Computed values

WCr2AlO8 (Imm2); PBE+U; calculated minimum direct band gap: 0.41 eV
Sc2Ba3O5Cl2 (I4/mmm); DFT-r2SCAN; net magnetic moment μ: 0.0 μ_B/atom
Au2CaBaGe2 (P-3m1); PET-OMat, quasi-harmonic to first order (on a structure that the potential relaxed and DFT didn't); direction-averaged linear CTE at 300 K (MLIP): 16.4 ppm/°C; mean Grüneisen constant at 300 K using a machine-learned force field: 1.56; linear thermal expansion coefficient along the a axis at 300 K from a machine-learning potential: 9.7 ppm/°C; linear thermal expansion coefficient along the b axis at 300 K from a machine-learned potential: 9.7 ppm/°C; αc (300 K, MLIP): 30.0 ppm/°C
PbCdLaCa (F-43m); DFT-r2SCAN; atomic volume: 30 A^3/atom
PbMnO3 (R32); the learned potential PET-OMATPES, at its own relaxed structure and not DFT's; equilibrium volume predicted by a machine-learned interatomic potential: 12.94 A^3/atom; formation energy after relaxation with a machine-learned potential only: -1.540 eV atom⁻¹; energy above hull after MLIP-only relaxation: 217 meV/atom
Nb2HfSr3O9 (C2/c); DFT-r2SCAN; max. atomic moment: 0.42 Bohr magnetons; Js: 0.00 T; Fermi-level spin polarization magnitude: 0.0 %; E(lowest non-FM order) − E(FM): -7 meV per magnetic atom
rubidium tin triiodide (RbSnI3) (Pnma); DFT-r2SCAN; net magnetic moment μ: 0.0 μ_B/atom
tetragonal La2CoO4 (I4/mmm); r²SCAN+U; calculated minimum direct band gap: 1.54 eV
Sn3Zr5Sb (P6_3/mcm); DFT-r2SCAN; calculated band gap: 0.0 eV
ReTcTe4 (P-1); r²SCAN+rVV10; heat of formation: -0.2 eV atom⁻¹
iron dichloride (FeCl2) (Pnnm); r²SCAN+U+rVV10; heat of formation: -1.2 eV atom⁻¹; vs lab value: FeCl2 (R-3m): formation enthalpy = -341.8 kJ/mol (298 K, review of thermochemical data)
BeCr2O4 (Fd-3m); DFT-PBE; incompressibility: 195 GPa
BiZrCa (P4/nmm); DFT-r2SCAN; mass density: 6.75 g/cc; energy relative to competing phases: 7 meV/atom; cohesive energy (E_coh): 4.07 eV atom⁻¹; N(EF): 0.27 per eV per atom
HgY2Li2TeSe4 (P3m1); r²SCAN+D4; mass density: 5.49 g/cc
OsGa (Pm-3m), no spin; DFT-PBE; atomic volume: 14 A^3/atom
Mn4SrBaN4 (P4/mmm); DFT-r2SCAN; mass density: 5.94 g/cc; energy relative to competing phases: 39 meV/atom; cohesive energy (E_coh): 4.24 eV atom⁻¹
ScFeCs2O4 (F-43m); r²SCAN+U; heat of formation: -2.3 eV atom⁻¹
Mn2Sr3O8 (R-3m); DFT-r2SCAN; max. atomic moment: 1.44 Bohr magnetons; Js: 0.00 T; E(lowest non-FM order) − E(FM): -6 meV per magnetic atom
Pb4Mn3AlO16B4 (P-1); r²SCAN+U; incompressibility: 70 GPa
Ge3B4O8Te4 (P1); DFT-PBE; calculated band gap: 1.2 eV
SnCuF6 (P-1); DFT-PBE; net magnetic moment μ: 0.1 μ_B/atom
FeMnCl4 (P2_12_12); r²SCAN+U; atomic volume: 22 A^3/atom
InZr2N (P6_3/mmc); DFT-PBE; calculated band gap: 0.0 eV
Ba2CsBrCl4 (I4/mcm); r²SCAN+rVV10; mass density: 3.87 g/cc; energy relative to competing phases: 62 meV/atom; cohesive energy (E_coh): 4.22 eV atom⁻¹